With r2SCAN+U, we obtain for BiFeO3 in Pnma a calculated energy band gap of 1.6 eV. Calculations on GaN with DD-r2SCANH with spin-orbit coupling yield a calculated energy band gap of 3.8 eV. Experimentally, it has a band gap of 3.34 eV. With HSE, we obtain for CsAg2Sb in I4_1/amd a calculated energy band gap of 1.4 eV. Calculations on Ag2PdCl4 in Cmce with HSE yield a calculated energy band gap of 2.2 eV. With HSE, we obtain for Bi2O2Te in I4/mmm a calculated energy band gap of 0.3 eV. Calculations on Mg2IrH5 in Cmcm with HSE yield a calculated energy band gap of 1.1 eV. With HSE, we obtain for HfCuSbO in P4/nmm a calculated energy band gap of 0.2 eV. With HSE, we obtain for Sc2GeF8 in Cc a calculated energy band gap of 5.5 eV. With GGA-PBE, we obtain for Ag2V4O11 in C2/m a calculated energy band gap of 0.7 eV. Calculations on RhSn in P213 with GGA-PBE yield a calculated energy band gap of 0.0 eV. Calculations on Rb(HF)F·H2O in P2_1 with DD-r2SCANH with spin-orbit coupling yield a calculated energy band gap of 11.2 eV. Calculations on Tl5Tm2Bi3Te10 in C2/m with HSE (remark: 4f levels left out) yield a calculated energy band gap of 0.9 eV. With HSE, we obtain for Pr2MgO4 in Pbam (remark: 4f levels left out) a calculated energy band gap of 3.7 eV. Calculations on Cu3BrCl2 in P4_2/mmc with HSE yield a calculated energy band gap of 2.5 eV. Calculations on TaSbO4 in Pna2_1 with DD-r2SCANH with spin-orbit coupling yield a calculated energy band gap of 4.7 eV. Experimentally, it has a band gap of 3.7 eV (powder, diffuse reflectance). With r2SCAN+rVV10, we obtain for BiBO3 in P2_1/c a calculated energy band gap of 3.6 eV. With GGA-PBE, we obtain for ErAlF6 in Imma (remark: 4f levels left out) a calculated energy band gap of 7.3 eV. With rev-vdW-DF2, we obtain for Tl2Se in P-3m1 a calculated energy band gap of 0.0 eV. With r2SCAN+U, we obtain for Sr2MnNF5 in C2/m a calculated energy band gap of 1.3 eV. With HSE, we obtain for ordered RbIn0.5Ga0.5F3 in Fm-3m a calculated energy band gap of 4.4 eV. Calculations on scheelite-type NaIO4 in I4_1/a with HSE yield a calculated energy band gap of 3.9 eV. With HSE, we obtain for BaP2N4 in Ima2 a calculated energy band gap of 4.4 eV. Calculations on CoVO3 in Pnma with r2SCAN+rVV10 yield a calculated energy band gap of 0.9 eV. With r2SCAN+rVV10, we obtain for beta-WC a calculated energy band gap of 0.0 eV. When it is measured, the band gap is 0 eV (cubic, a metal, no gap).